First-principles data

Measurements on unstrained CoGe (B20 (FeSi type), P213) find a = 4.631 Å (X-ray powder diffraction). Measurements on unstrained CoGe (Ni3Sn4 type, C2/m) find a density of 8.24 g/cm³ (pycnometric). We ran DFT (r2SCAN) on B20 cobalt monogermanide in #198 (+1.5% equibiaxial strain in (111)) and found that its cell length a is 4.609 Å, its density ρ is 8.926 g/cm³, its mean NN distance is 2.360 Å, its shortest Co–neighbor distance in the first coordination shell is 2.333 Å, its d_max from Co to its first coordination shell is 2.867 Å and its ε_⊥ (normal to the (111) plane) is -1.002 %.
When Fe2Rh5Pt intermetallic in #139 (+1.5% equibiaxial strain in (001)) is calculated with DFT (r2SCAN), the net spin moment is 1.0 μB/atom.
We ran optB88-vdW on TiCr2 in Fd-3m (at 4 GPa) and found that its electronic DOS in a window of about ±0.2 eV centered on the Fermi energy is 0.571 states/eV per atom.
When Fe2CoPt3 intermetallic in #10 is calculated with PBEsol+DMFT, the largest local d moment surviving at long times in the paramagnet is 2.708 μ_B and the maximum short-time (τ = 0) d-shell moment is 2.900 μ_B.
When MgSiO3 in P21/c (+1% biaxial strain in the (100) plane) is calculated with DFT (PBEsol), the CBM effective mass is 0.42 m_e.
When rutile NbO2 in P42/mnm is calculated with rSCAN, the electronic DOS in a window of about ±0.2 eV centered on the Fermi energy is 0.476 states/eV per atom.
When the lead magnesium selenide PbMgSe2 in #26 is calculated with PET-OMAD-S (machine-learned potential), the atomic volume is 30 Å^3/atom.
We ran DFT (r2SCAN) on Mn2Ru5RhGa4 in Cm (remark: not the ground state) and found that its net spin moment is 0.5 μB/atom.
When the thallium iron chloride TlFeCl6 in #148 (↑↑↓) is calculated with GAM, the largest atomic spin magnetic moment is 3.847 μ_B and the energy difference E − E(ferromagnetic start) is -12.10 meV per Fe atom.
When Ga4PAsSb2 in #38 is calculated with SevenNet-0 (machine-learned potential), the bulk modulus B_0 is 48 GPa.
We ran DSH on SiSe2 in Ibam (at 4 GPa) and found that its calculated minimum direct band gap is 2.981 eV and its median photon energy of the optical transitions is 7.299 eV.
When Hf2SiNi4Ge4 in #71 is calculated with DFT (PBEsol), the formation energy is -0.4 eV per atom.
When K5FeO4 in Pmmn is calculated with PBE+U, the formation energy is -1.5 eV per atom.
We ran MACE-MPA-0 (machine-learned potential) on Ba2As2O7 in C2/m and found that its formation energy is -2.2 eV per atom.
When Ca3BiClBr2 in #123 is calculated with HLE16, the hole effective mass (harmonic mean over directions) is 0.445 m_e.
We ran BLYP on the barium strontium hafnium sulfide BaSrHfS4 in #65 (+1% equibiaxial strain in (001), other strain components zero) and found that its calculated minimum direct band gap is 0.735 eV.
We ran DFT (r2SCAN) on V2TiSi2C5 in #156 (+0.5% equibiaxial strain in (0001)) and found that its E_strain is 0.674 meV per atom and its half-trace of the in-plane stress tensor (compression negative) is 2.051 GPa.
We ran vdW-DF3-opt2 on Ir8Ag intermetallic in #139 and found that its electronic DOS in a window of about ±0.2 eV centered on the Fermi energy is 1.143 states/eV per atom.
When a two-dimensional crystal of hafnium tin selenide HfSn2Se6 (cell parameters taken from HfSn2S6) is calculated with r2SCAN+rVV10, the electron affinity χ is 5.3 eV.
We ran HSE06+D3 on Ga2AlB3N6 in #189 (remark: doubtful) and found that its hole effective mass (harmonic mean over directions) is 0.692 m_e.
When Pb (Fm-3m) is measured, the volume is 30.32 Å³/atom (diffraction). We ran DFT (r2SCAN) on bcc lead and found that its atomic volume is 31 Å^3/atom.
We ran r2SCAN+rVV10 on Ge2Ga2S5 in #164 (-3.6% equibiaxial strain in (0001)) and found that its cell length a is 3.500 Å, its lattice parameter c is 15.41 Å, its density ρ is 4.522 g/cm³, its mean NN distance is 2.472 Å, its shortest S–neighbor distance in the first coordination shell is 2.322 Å and its d_max from S to its first coordination shell is 2.649 Å.
When MnCr6Ga6 in Immm is calculated with PET-OMat-S (machine-learned potential), the atomic volume is 14 Å^3/atom.
When Zr4SnS10 in C2/m is calculated with PET-OMAD-S+D3(BJ) (machine-learned potential), the atomic volume is 21 Å^3/atom.
When ordered Mg0.8Cd0.2Te in #156 is calculated with DFT (PBEsol), the CBM effective mass is 0.16 m_e.
When the scandium oxide Sc6O in #162 is calculated with DFT (r2SCAN), the cell length a is 5.712 Å, the lattice parameter c is 5.227 Å, the density ρ is 3.213 g/cm³ and the mean NN distance is 2.248 Å.
We ran DFT (PBEsol) on Ni3Co4 intermetallic in #139 and found that its density ρ is 9.264 g/cm³, its mean NN distance is 2.390 Å, its cell length a is 2.897 Å, its lattice parameter c is 17.59 Å and its average distance from the Ni site to its 8 nearest neighbors is 2.407 Å.
When the lanthanum silver gold oxide La2AgAuO4 in #2 (-1% uniaxial strain parallel to [010]) is calculated with DFT (r2SCAN), the E_strain is 0.511 meV per atom and the uniaxial stress σ (positive in tension) is -0.849 GPa.
We ran DFT (PBEsol) on CoPt2Cu5 intermetallic in #139 (cell parameters taken from CoPt2Ni5) and found that its electronic DOS in a window of about ±0.2 eV centered on the Fermi energy is 0.878 states/eV per atom and its largest atomic spin magnetic moment is 1.366 μ_B.
We ran hybrid DFT (HSE06) on the manganese cadmium sulfide MnCdS2 in #115 (cell parameters taken from MnCoS2) and found that its net spin moment is 1.2 μB/atom.
When the cobalt palladium silicide CoPd5Si3 in #119 is calculated with DFT (LDA), the formation energy is -0.6 eV per atom.
When TaFe4Au in F-43m is calculated with MACE-MPA-0 (machine-learned potential), the G_VRH is 91.52 GPa, the VRH Young's modulus is 236.9 GPa, the elastic stiffness coefficient c11 is 303.2 GPa, the elastic stiffness coefficient c12 is 136.2 GPa, the elastic stiffness coefficient c44 is 97.32 GPa and the Poisson's ratio ν_H in the Hill approximation is 0.294.